DFT results

We ran r2SCAN+SOC on PbSi₄C in Imm2 and found that its average volume per atom is 19 Å³/atom.

We ran AM05 on MoN in P6₃/mmc (+0.75% [0001] uniaxial strain) and found that its average volume per atom is 10 Å³/atom. When unstrained MoN (P63mc) is measured, the volume is 10.01 Å³/atom (diffraction).

We ran GGA-PBEsol on Sc2ZnAl in Fm-3m and found that its average volume per atom is 18 Å³/atom.

We ran revTPSS on CoPtSi in F4̄3m and found that its average volume per atom is 13 Å³/atom.

We ran DFT-LDA on BaPtGa in P6̄m2 and found that its average volume per atom is 25 Å³/atom.

We ran PET-OMAD-S+D3(BJ) (machine-learned potential) on β-HgS in F4̄3m ((001) biaxial strain, ε = +3%) and found that its average volume per atom is 25 Å³/atom. As measured, unstrained HgS (F-43m) has a volume of 25.05 Å³/atom (diffraction).

We ran GGA-PBEsol on ordered ReAs₁.₅P₂.₅ in P1 and found that its average volume per atom is 17 Å³/atom.

When TiMnMo in Imma is calculated with PET-OMat-S (machine-learned potential), the average volume per atom is 15 Å³/atom.

We ran HISS on CoSn2 in I4/mcm and found that its average volume per atom is 17 Å³/atom. In experiments on it, the volume is 18.42 Å³/atom (diffraction).

When Cd2Mg3S2Te3 in R3m (+1% biaxial strain in the (0001) plane) is calculated with GGA-PBEsol, the average volume per atom is 30 Å³/atom.

When Hg7Se6Te in R3m (at 1.5 GPa) is calculated with SevenNet-0+D3(BJ) (machine-learned potential), the average volume per atom is 29 Å³/atom.

When Cs₂TlVSe₄ in I4̄2m (-2.25% [110] uniaxial strain) is calculated with r2SCANh, the average volume per atom is 36 Å³/atom.